Simulation summary

ZrV2N in Cmmm (at 15 GPa) was studied in PBEsol, where its N(E) within ~0.2 eV of EF equals 0.897 states/eV per atom and its mean Fermi velocity ⟨vF⟩ equals 2.369 10⁵ m/s.
HfMnRhRu in P-42m was studied in PET-OMat-S (machine-learned potential), where its elastic stiffness c44 equals 89.72 GPa, its Poisson's ratio (Hill) equals 0.306, its longitudinal wave velocity of the polycrystalline aggregate equals 4.953 km/s, its polycrystalline transverse sound velocity equals 2.621 km/s and its elastic-constant Debye temperature TD equals 349.6 K.
Hg3Zn3Se4Te2 in Cm (+0.8% biaxial strain in the (100) plane) was studied in PBEsol, where its cell volume per atom equals 27.6 Å³ per atom.
Within r2SCAN, GdCr4C4 in I4/m (remark: doubtful) is found to have a cell volume per atom of 11.0 Å³ per atom.
Fe5SnAl4 in P4/mmm (on the lattice of Fe5GaAl4) was studied in PBEsol+DMFT, where its largest long-lived d-shell local moment in the paramagnetic state equals 0.556 Bohr magnetons, its maximum equal-time d-shell moment equals 1.710 Bohr magnetons and its QP mass enhancement equals 1.629.
PdRu in P-3m1 was studied in SevenNet-l3i5 (machine-learned potential), where its cell volume per atom equals 14.8 Å³ per atom.
Within MACE-MPA-0 (machine-learned potential), Sb2S3 in P21/m is found to have an incompressibility of 20 GPa. In the lab, Sb2S3 (Pnma) shows a bulk modulus of 26.9 GPa (pressure-volume equation of state).
C2H4N2NiSe4 in P21/c was studied in rVV10 (remark: doubtful), where its hole conductivity effective mass (directional harmonic mean) equals 3.248 m_e.
Ti2ReS3Se3 in Cm was studied in rev-vdW-DF2 (remark: doubtful: it includes the strain energy of another functional's geometry), where its enthalpy of formation equals -0.98 eV/atom.
Ir3Ni2Cu in P4mm was studied in PBEsol, where its enthalpy of formation equals 0.11 eV/atom.
YScSi in I4/mmm was studied in PET-OMat-S (machine-learned potential), where its enthalpy of formation equals -0.66 eV/atom.
Ti2SnSiO8 in Imm2 was studied in PBEsol, where its cell volume per atom equals 10.2 Å³ per atom.
Within PBEsol, ZrCo3 in Pm-3m is found to have an enthalpy of formation of -0.17 eV/atom.
Within PET-OMat-S (machine-learned potential), HgTi2C in R-3m is found to have a cell volume per atom of 15.0 Å³ per atom.
Au4AlGa3O8 in P1 was studied in MACE-MPA-0 (machine-learned potential) (remark: doubtful: it relaxed to a cell whose proportions differ from the given one's by over 8%), where its lowest ω_opt(Γ) (< 0 if imaginary) equals 31.90 1/cm.
CsF in Fm-3m (on the lattice of TlF) was studied in PBEsol, where its hole conductivity effective mass (directional harmonic mean) equals 1.257 m_e.